Computed values

r2SCAN+D3(BJ) predicts that WPtS₂Te₂ (P6̄m2, #187) has a density of states within about 0.2 eV of the Fermi energy of 0.508 states/eV per atom.
When MnS (Fm-3m) is measured, the ordered moment is 4.54 μB (powder, for Mn, 4.2 K, neutron diffraction). rev-vdW-DF2 gives alpha-manganese sulfide (remark: not the ground state) a density of states within about 0.2 eV of the Fermi energy of 0.620 states/eV per atom, an average Fermi velocity of 5.467 10⁵ m/s, a spin polarization P close to the Fermi level of -19.05 % and a largest on-site spin moment of 3.920 μ_B.
revPBE predicts that Na₂Cl₃ (R3̄c, #167) has a density of states within about 0.2 eV of the Fermi energy of 0.761 states/eV per atom.
PBE gives La2PtAlSn2 (Imm2) (+0.8% biaxial strain in the (001) plane) a density of states within about 0.2 eV of the Fermi energy of 0.691 states/eV per atom, an E_strained − E_unstrained of 1.108 meV per atom and an average in-plane normal stress (+ tensile, − compressive) of 0.838 GPa.